Crystal  Symmetry  experiment  Functional  Formation energy [eV/atom]
AlIr  Pm3̄m, No. 221  formation enthalpy -185.5 kJ/mol (powder, direct synthesis calorimetry)  optB86b-vdW on r2SCAN geometries  -0.9
TaTiN₂  I4₁/amd, No. 141  -  RPBE on rescaled r2SCAN geometries  -1.1